crystal & symmetry & theory & remark & result & experiment \\
\hline
NaTc2Te2I & No. 44 & r2SCAN+rVV10 & - & formation energy 0.15 eV per atom & - \\
Rb5Co2F12 & No. 2 & r2SCAN+U & - & theoretical least direct gap 0.73 eV & - \\
NaIn5Se4S4 & No. 216 & r2SCAN+rVV10 & - & volume 25.2 Å³ per atom & - \\
AgBiMn2O6 & No. 74 & PBE & - & largest atomic moment 2.18 μB; magnetisation 0.00 T; size of the spin polarisation at Fermi level 0.0 %; lead of parallel spins over the best other order -18 meV per magnetic atom & - \\
KCuVS3 & No. 63 & r2SCAN & - & formation energy -1.01 eV per atom & - \\
CsCaScTe3 & No. 63 & PBE & - & theoretical least direct gap 1.22 eV & - \\
LiEuSb & No. 187 & r2SCAN & - & volume 27.1 Å³ per atom & - \\
B4O5S & No. 9 & PBE & - & formation energy -2.05 eV per atom & - \\
PrScGe & No. 139 & PBE & - & density 5.64 g/cm³; energy above competing phases -14 meV/atom; states at Fermi level 0.85 per eV per atom & - \\
MgNi2Ga & No. 225 & r2SCAN & - & shear modulus 45 GPa; Young's modulus 121 GPa & - \\
Ni2FeO3F & No. 12 & r2SCAN+U+rVV10 & - & density 5.51 g/cm³; energy above competing phases 98 meV/atom & - \\
ZnCr2O2Cl4 & No. 8 & r2SCAN+rVV10 & - & shear modulus 21 GPa; Young's modulus 52 GPa & - \\
CeMoB4 & Cmmm & r2SCAN & the magnetic order is undecided & largest atomic moment 0.07 μB; magnetisation 0.02 T; size of the spin polarisation at Fermi level 18 %; lead of parallel spins over the best other order 0.0 meV per magnetic atom & - \\
DyPdGa2 & No. 63 & PBE & 4f moments left out & magnetic moment 0.00 μB per atom & - \\
CsNaTe & No. 194 & r2SCAN & - & density 3.69 g/cm³; energy above competing phases 59 meV/atom; cohesive energy 2.52 eV/atom & - \\
Gd3AlO6 & No. 36 & r2SCAN & - & magnetic moment 0.70 μB per atom & - \\
Cu2Be7Te8 & Pm & HSE06 & - & theoretical band gap 1.81 eV & - \\
BaCaPb & Pnma & r2SCAN & - & density 5.47 g/cm³; energy above competing phases -54 meV/atom; cohesive energy 3.10 eV/atom & - \\
SrGaGeH & No. 156 & PBE & - & volume 19.6 Å³ per atom & - \\
Sr5Co2Fe2O11 & Cm & r2SCAN+U & - & magnetic moment 0.00 μB per atom & - \\
Mo2ReB3 & No. 63 & PBE & - & shear modulus 173 GPa; Young's modulus 440 GPa & - \\
Bi11Sb & No. 156 & r2SCAN+D4 & - & volume 35.5 Å³ per atom & - \\
NiFeVO4 & No. 62 & r2SCAN+U & - & density 5.14 g/cm³; energy above competing phases 101 meV/atom & - \\
Be2BO3Br & R3 & a learned potential, which relaxed it where DFT didn't & - & volume, as a learned potential alone relaxes it 14.08 Å³ per atom; formation energy, as a learned potential alone relaxes it -2.588 eV per atom; energy above rivals, as a learned potential alone relaxes it 36 meV per atom & - \\
GdZnAlTe4 & No. 62 & r2SCAN+rVV10 & the magnetic order is undecided & magnetic moment 0.00 μB per atom & - \\
Lu4Zr3O12 & P-1 & r2SCAN & - & magnetic moment 0.00 μB per atom & - \\
KTl2GaF6 & No. 225 & HSE06 & - & theoretical band gap 5.93 eV & - \\
SBr2 & Pnn2 & r2SCAN+D4 & - & density 3.42 g/cm³; energy above competing phases 129 meV/atom & - \\
LuMnNi4 & No. 216 & r2SCAN & - & density 9.69 g/cm³; energy above competing phases 7 meV/atom; cohesive energy 4.70 eV/atom; states at Fermi level 0.81 per eV per atom & - \\
β-indium monoselenide & - & rev-vdW-DF2 & - & density 5.36 g/cm³; energy above competing phases -20 meV/atom & density 5.55 g/cm³ (hexagonal) \\
rutile-type silica & - & r2SCAN & - & theoretical least direct gap 6.51 eV & optical gap 8.75 eV (single crystal, 290 K, optical absorption threshold) \\
SrVHO2 & No. 123 & r2SCAN+rVV10 & - & magnetic moment 0.00 μB per atom & - \\